DFT results

At the DFT (LDA) level, zinc-blende indium phosphide (space group F-43m) shows a bulk modulus of 71 GPa. As measured, it has a bulk modulus of 71.1 GPa.
According to DFT-r2SCAN, In3P2As (space group I-4m2) has a bulk modulus of 65 GPa.
At the MACE-MPA-0 (machine-learned potential) level, ordered Cd0.25Zn0.75O (space group R3m) shows a bulk modulus of 113 GPa.
According to PET-OMAD-S (machine-learned potential), Ta2Nb2BC (space group P-3m1) has a bulk modulus of 197 GPa.
According to PET-MAD-S 1.6+D3(BJ) (machine-learned potential), Hf3SnZr4S16 (space group C2/m) has a bulk modulus of 37 GPa.
At the DFT-PBE level, ordered SnTe0.25Se0.75 (space group Pm-3m) shows a bulk modulus of 48 GPa.
At the PET-OMat-S (machine-learned potential) level, InGa5Al2P6Sb2 (space group Fmm2) shows a bulk modulus of 64 GPa.
At the Stillinger-Weber (force field) level, Cd4Hg4Te7Se (space group P3m1) shows a bulk modulus of 44 GPa.
At the DFT-r2SCAN level, In3GaSb2P2 (space group Cmm2) shows a bulk modulus of 56 GPa.
According to PBE+D3, InBiSb6Te12 (space group Pm) has a bulk modulus of 31 GPa.
At the DFT-PBEsol level, Ga5P4As (space group Cm) shows a bulk modulus of 82 GPa.
According to PET-MAD-S 1.6 (machine-learned potential), ordered Ge0.1Si0.9 (space group Cm) has a bulk modulus of 86 GPa.